Experimentally, undoped CdZnSe2 (alloy, F-43m) has a band gap of 2.1 eV (experimental value quoted from Adachi's 2009 compilation). Within DFT-HSE06, Te substituting for Se (next to 3 Cd and 1 Zn) in CdZnSe2 (space group P3m1) (1 in 18) is found to have a computed widest gap in the density of states around EF of 1.615 eV and a computed energy gap between occupied and unoccupied states of 1.615 eV.